DFT results

With r2SCAN, we obtain for the Al2CuIr (110) surface in Cmme (10.8 Å thick) a work function of 4.80 eV. With r2SCAN, we obtain for the (0001) surface of Pt2Bi3Sb in R-3 (11.9 Å film) a work function of 4.22 eV. With PBEsol, we obtain for Sn2CuAu in P3m1 a density of states within about 0.4 eV of the Fermi level of 0.338 states/eV per atom. Calculations on a two-dimensional (2D) nanosheet of Bi3SbTe6 in Pm (2L) with LDA yield an ionization energy of 5.18 eV. With PBEsol, we obtain for ZnCdGeO4 in Pmma a shear modulus (Hill average) of 60.65 GPa, a Young's modulus (Hill average) of 161.2 GPa, a highest zone-centre vibration of the computed cell of 754.4 cm⁻¹, a Poisson's ratio (Hill average) of 0.329, a longitudinal speed of sound in a polycrystal of 6.147 km/s and a transverse speed of sound in a polycrystal of 3.103 km/s. With PBE0@PBE, we obtain for a (001) slab of TlCl (thallium chloride) in Fm-3m (13.1 Å thick) a calculated band gap of 4.62 eV. As measured, bulk TlCl (Pm-3m) has a band gap of 3.2 eV (single crystal, luminescence excitation spectra). Calculations on SnNiAg2 in Pmn21 with SevenNet-l3i5 (machine-learned potential) yield a bulk modulus of 104 GPa. With PBE+D3(BJ), we obtain for a two-dimensional (2D) nanosheet of 3R-molybdenum disulfide in R3m (3L) (remark: doubtful) an electron affinity of 4.32 eV. When MoS2 (P63/mmc) is measured, the electron affinity is 4 eV.